Calculated properties

Calculations on BaFeCoP2 (I-4m2, tetragonal) with HSE06 yield a density of states within about 0.4 eV of the Fermi level of 0.268 states/eV per atom.
With r2SCAN, we obtain for Zr2Ti2IrCu (Pmm2, orthorhombic) (2 + 2 superlattice) a density of states within about 0.4 eV of the Fermi level of 0.751 states/eV per atom.
Calculations on MoRuSi (Pnma, orthorhombic) with r²SCAN+SOC yield a density of states within about 0.4 eV of the Fermi level of 0.730 states/eV per atom.
Calculations on MgMnSe2 (P4/mmm, tetragonal) (3 + 3 superlattice) with PBEsol (remark: not the ground state) yield a density of states within about 0.4 eV of the Fermi level of 0.255 states/eV per atom, a spin polarisation near the Fermi level of 2.12 % and a largest spin moment on one atom of 4.348 μB.
With AM05, we obtain for HfFeZn2Ag2 (Imm2, orthorhombic) (1 + 1 superlattice) a density of states within about 0.4 eV of the Fermi level of 0.794 states/eV per atom, a spin polarisation near the Fermi level of -68.67 % and a largest spin moment on one atom of 2.438 μB.
Calculations on YSiGe (I-4m2, tetragonal) (1 + 1 superlattice) with mBEEF yield a density of states within about 0.4 eV of the Fermi level of 0.346 states/eV per atom.
Calculations on HfIr (P4/mmm) with TPSS yield a density of states within about 0.4 eV of the Fermi level of 0.726 states/eV per atom.
With PBEsol, we obtain for PtSn4-type IrSn4 a density of states within about 0.4 eV of the Fermi level of 0.372 states/eV per atom.
With r2SCAN, we obtain for CoNi3Al2 (Cm, monoclinic) a density of states within about 0.4 eV of the Fermi level of 0.679 states/eV per atom, a spin polarisation near the Fermi level of -33.27 % and a largest spin moment on one atom of 1.562 μB.
With TM, we obtain for Ni3Au (C2/m, monoclinic) a density of states within about 0.4 eV of the Fermi level of 1.244 states/eV per atom, a spin polarisation near the Fermi level of -66.49 % and a largest spin moment on one atom of 0.639 μB.
With PBEsol, we obtain for Ni3Sn (Pmmn, orthorhombic) a density of states within about 0.4 eV of the Fermi level of 0.867 states/eV per atom.
Calculations on Hf2Ti2Fe3Ir (P4mm) (2 + 2 superlattice) with LDA (remark: doubtful: the cells may be in different spin or electronic states, so their differences needn't come from the stated change) yield a density of states within about 0.4 eV of the Fermi level of 0.739 states/eV per atom and a largest spin moment on one atom of 0.000 μB.
Calculations on TaWRh4Ni2 (Cm) (2 + 2 superlattice) with HSE06 yield a density of states within about 0.4 eV of the Fermi level of 0.446 states/eV per atom.
With PBEsol, we obtain for SrNiCu2 (R3m, rhombohedral) a density of states within about 0.4 eV of the Fermi level of 0.525 states/eV per atom.
With PBEsol, we obtain for Ti4Sn2CP (P-3m1, trigonal) (1 + 1 superlattice) a density of states within about 0.4 eV of the Fermi level of 0.575 states/eV per atom.
Calculations on Hg2BiSbAs2 (Pc) (2 + 2 superlattice) with HSE06 (remark: doubtful: the k-mesh, or the interpolation on it, may be too coarse) yield a density of states within about 0.4 eV of the Fermi level of 0.229 states/eV per atom.
With BLYP, we obtain for Ni5CuSb2 (R-3m) a density of states within about 0.4 eV of the Fermi level of 0.590 states/eV per atom.
Calculations on Hf4Ga2BC (R3m) (1 + 1 superlattice) with PBEsol yield a density of states within about 0.4 eV of the Fermi level of 0.600 states/eV per atom.
With HISS, we obtain for Pd3Cu2 (R-3m, rhombohedral) a density of states within about 0.4 eV of the Fermi level of 0.605 states/eV per atom.
With HSE06, we obtain for ordered Mo1.5W1.5Si (R32, rhombohedral) (1 + 1 superlattice) a density of states within about 0.4 eV of the Fermi level of 0.366 states/eV per atom.
Calculations on NbSiC2 (Pmc2_1, orthorhombic) with MN15-L yield a density of states within about 0.4 eV of the Fermi level of 0.357 states/eV per atom.
With r2SCAN, we obtain for PtAuNiGa (P4/mmm, tetragonal) (2 + 2 superlattice) (remark: doubtful) a density of states within about 0.4 eV of the Fermi level of 0.679 states/eV per atom.
With HSE06, we obtain for MnCoSi (Pnma, orthorhombic) a density of states within about 0.4 eV of the Fermi level of 0.220 states/eV per atom, a spin polarisation near the Fermi level of 4.24 % and a largest spin moment on one atom of 3.760 μB. Experiment gives MnCoSi (Pnma) an ordered moment of 2.2 μB (for Mn, roughly, in the non-collinear state).
With HSE06, we obtain for Hf3Sn (Pm-3n, cubic) a density of states within about 0.4 eV of the Fermi level of 0.920 states/eV per atom.
With HSE06, we obtain for Co2NiCuAl4 (Pmm2) a density of states within about 0.4 eV of the Fermi level of 0.203 states/eV per atom.
With WC, we obtain for NiAs-type IrSn (P63/mmc) a density of states within about 0.4 eV of the Fermi level of 0.456 states/eV per atom.
With HSE06+D3(BJ), we obtain for TaSeS (R3m) (1 + 1 superlattice) a density of states within about 0.4 eV of the Fermi level of 0.522 states/eV per atom.
With TM, we obtain for Mg2TaPt3 (P4/mmm) a density of states within about 0.4 eV of the Fermi level of 0.415 states/eV per atom.
With r2SCAN, we obtain for O1-LiTiS2 a density of states within about 0.4 eV of the Fermi level of 0.500 states/eV per atom.
With PBEsol, we obtain for La2Ni2SnSiN2 (P4mm, tetragonal) (1 + 1 superlattice) a density of states within about 0.4 eV of the Fermi level of 0.420 states/eV per atom and a highest zone-centre vibration of the computed cell of 727.5 cm⁻¹.
With r²SCAN+SOC, we obtain for In8TeSeS2 (Pmm2) (2 + 2 superlattice) (remark: doubtful) a density of states within about 0.4 eV of the Fermi level of 0.253 states/eV per atom.
Calculations on Co2InS2 (I4/mmm, tetragonal) with r2SCAN yield a density of states within about 0.4 eV of the Fermi level of 0.592 states/eV per atom, a spin polarisation near the Fermi level of 26.14 % and a largest spin moment on one atom of 0.878 μB.